DFT results

## Cu6CrO8 in Pm-3, #200
r2SCAN+U results
bulk-to-shear modulus ratio: 3.91
v_l: 6.19 km s⁻¹
speed of sound (transverse waves): 2.70 km s⁻¹
mean sound speed: 3.05 km s⁻¹
Debye temperature T_D: 416 K
κ_min: 1.4 W/m-K

## Y2NiCoO6 in R-3, #148
r2SCAN+U results
bulk-to-shear modulus ratio: 3.38
v_l: 6.43 km s⁻¹
speed of sound (transverse waves): 2.96 km s⁻¹
mean sound speed: 3.33 km s⁻¹
Debye temperature T_D: 452 K
κ_min: 1.4 W/m-K

## MgZr2N3 in Pnma
r2SCAN results
remark: metallic, and in good metals electrons carry most of the heat
bulk-to-shear modulus ratio: 1.37
v_l: 8.73 km s⁻¹
speed of sound (transverse waves): 5.31 km s⁻¹
mean sound speed: 5.86 km s⁻¹
Debye temperature T_D: 772 K
κ_min: 2.1 W/m-K

## Rh3Pd2 in R-3m, #166
r2SCAN results
remark: metallic, and in good metals electrons carry most of the heat
bulk-to-shear modulus ratio: 2.39
v_l: 5.50 km s⁻¹
speed of sound (transverse waves): 2.85 km s⁻¹
mean sound speed: 3.19 km s⁻¹
Debye temperature T_D: 392 K
κ_min: 1.1 W/m-K
lab value: Pd0.4Rh0.6 (alloy, Fm-3m): Debye temperature 397.5 K (calorimetric, Heat capacity at 1.4-4.2 K)

## Hf2MoCu in Fm-3m, #225
r2SCAN results
remark: metallic, and in good metals electrons carry most of the heat
bulk-to-shear modulus ratio: 2.40
v_l: 4.43 km s⁻¹
speed of sound (transverse waves): 2.29 km s⁻¹
mean sound speed: 2.57 km s⁻¹
Debye temperature T_D: 295 K
κ_min: 0.75 W/m-K

## Cr2NiPt6 in Fmmm, #69
r2SCAN results
remark: metallic, and in good metals electrons carry most of the heat
bulk-to-shear modulus ratio: 2.24
v_l: 4.61 km s⁻¹
speed of sound (transverse waves): 2.44 km s⁻¹
mean sound speed: 2.73 km s⁻¹
Debye temperature T_D: 334 K
κ_min: 0.90 W/m-K

## La2PdAl10 in I4/mmm
r2SCAN results
remark: metallic, and in good metals electrons carry most of the heat
bulk-to-shear modulus ratio: 1.70
v_l: 5.92 km s⁻¹
speed of sound (transverse waves): 3.40 km s⁻¹
mean sound speed: 3.78 km s⁻¹
Debye temperature T_D: 413 K
κ_min: 0.95 W/m-K

## Sc6SiP2Te3 in C2/m, #12
r2SCAN results
remark: metallic, and in good metals electrons carry most of the heat
bulk-to-shear modulus ratio: 1.49
v_l: 5.73 km s⁻¹
speed of sound (transverse waves): 3.41 km s⁻¹
mean sound speed: 3.78 km s⁻¹
Debye temperature T_D: 399 K
κ_min: 0.88 W/m-K

## AcAuSbH in P3m1, #156
r2SCAN results
bulk-to-shear modulus ratio: 1.79
v_l: 3.51 km s⁻¹
speed of sound (transverse waves): 1.99 km s⁻¹
mean sound speed: 2.21 km s⁻¹
Debye temperature T_D: 233 K
κ_min: 0.52 W/m-K

## NbCo3In2 in P4/mmm, #123
r2SCAN results
remark: metallic, and in good metals electrons carry most of the heat
bulk-to-shear modulus ratio: 1.96
v_l: 4.91 km s⁻¹
speed of sound (transverse waves): 2.71 km s⁻¹
mean sound speed: 3.02 km s⁻¹
Debye temperature T_D: 363 K
κ_min: 0.94 W/m-K

## HoHSe in P-6m2
r2SCAN results
bulk-to-shear modulus ratio: 1.29
v_l: 4.73 km s⁻¹
speed of sound (transverse waves): 2.92 km s⁻¹
mean sound speed: 3.22 km s⁻¹
Debye temperature T_D: 378 K
κ_min: 0.92 W/m-K

## Ba3In4Al2 in C2/m, #12
r2SCAN results
remark: metallic, and in good metals electrons carry most of the heat
bulk-to-shear modulus ratio: 1.48
v_l: 3.68 km s⁻¹
speed of sound (transverse waves): 2.19 km s⁻¹
mean sound speed: 2.43 km s⁻¹
Debye temperature T_D: 222 K
κ_min: 0.42 W/m-K

## Ba5SrPd4 in C2/m, #12
r2SCAN results
remark: metallic, and in good metals electrons carry most of the heat
bulk-to-shear modulus ratio: 2.00
v_l: 2.51 km s⁻¹
speed of sound (transverse waves): 1.37 km s⁻¹
mean sound speed: 1.53 km s⁻¹
Debye temperature T_D: 134 K
κ_min: 0.25 W/m-K

## La2PdSi3 in P6/mmm, #191
r2SCAN results
remark: metallic, and in good metals electrons carry most of the heat
bulk-to-shear modulus ratio: 1.55
v_l: 5.50 km s⁻¹
speed of sound (transverse waves): 3.24 km s⁻¹
mean sound speed: 3.59 km s⁻¹
Debye temperature T_D: 381 K
κ_min: 0.85 W/m-K

## Co3Ga in I4/mmm, #139
r2SCAN results
remark: metallic, and in good metals electrons carry most of the heat
bulk-to-shear modulus ratio: 2.90
v_l: 5.32 km s⁻¹
speed of sound (transverse waves): 2.59 km s⁻¹
mean sound speed: 2.91 km s⁻¹
Debye temperature T_D: 383 K
κ_min: 1.1 W/m-K

## Sr2Pt3Si5 in Ibam, #72
r2SCAN results
remark: metallic, and in good metals electrons carry most of the heat
bulk-to-shear modulus ratio: 2.11
v_l: 4.86 km s⁻¹
speed of sound (transverse waves): 2.62 km s⁻¹
mean sound speed: 2.92 km s⁻¹
Debye temperature T_D: 331 K
κ_min: 0.81 W/m-K

## K2SbB3O8 in P21/c, #14
r2SCAN results
bulk-to-shear modulus ratio: 1.52
v_l: 5.62 km s⁻¹
speed of sound (transverse waves): 3.33 km s⁻¹
mean sound speed: 3.68 km s⁻¹
Debye temperature T_D: 473 K
κ_min: 1.3 W/m-K

## Ta3V2B6 in Cmmm, #65
r2SCAN results
remark: metallic, and in good metals electrons carry most of the heat
bulk-to-shear modulus ratio: 1.27
v_l: 7.50 km s⁻¹
speed of sound (transverse waves): 4.65 km s⁻¹
mean sound speed: 5.12 km s⁻¹
Debye temperature T_D: 711 K
κ_min: 2.0 W/m-K

## Ga2SeO6 in P42/mnm, #136
r2SCAN results
bulk-to-shear modulus ratio: 1.90
v_l: 7.80 km s⁻¹
speed of sound (transverse waves): 4.34 km s⁻¹
mean sound speed: 4.83 km s⁻¹
Debye temperature T_D: 676 K
κ_min: 2.0 W/m-K

## YHf4S8 in R-3m, #166
r2SCAN results
remark: metallic, and in good metals electrons carry most of the heat
bulk-to-shear modulus ratio: 1.47
v_l: 4.49 km s⁻¹
speed of sound (transverse waves): 2.68 km s⁻¹
mean sound speed: 2.97 km s⁻¹
Debye temperature T_D: 315 K
κ_min: 0.70 W/m-K

## TeOF2 in P21, #4
r2SCAN+rVV10 results
bulk-to-shear modulus ratio: 1.70
v_l: 3.19 km s⁻¹
speed of sound (transverse waves): 1.83 km s⁻¹
mean sound speed: 2.03 km s⁻¹
Debye temperature T_D: 247 K
κ_min: 0.64 W/m-K

## Ga2SiF6 in Pnnm
r2SCAN results
bulk-to-shear modulus ratio: 2.39
v_l: 2.67 km s⁻¹
speed of sound (transverse waves): 1.38 km s⁻¹
mean sound speed: 1.55 km s⁻¹
Debye temperature T_D: 179 K
κ_min: 0.46 W/m-K

## CaGd4O7 in P-1, #2
r2SCAN results
bulk-to-shear modulus ratio: 2.57
v_l: 5.26 km s⁻¹
speed of sound (transverse waves): 2.66 km s⁻¹
mean sound speed: 2.98 km s⁻¹
Debye temperature T_D: 360 K
κ_min: 0.97 W/m-K

## Al(SO4)(OH) in C2/c
r2SCAN results
bulk-to-shear modulus ratio: 1.51
v_l: 7.47 km s⁻¹
speed of sound (transverse waves): 4.43 km s⁻¹
mean sound speed: 4.91 km s⁻¹
Debye temperature T_D: 688 K
κ_min: 2.0 W/m-K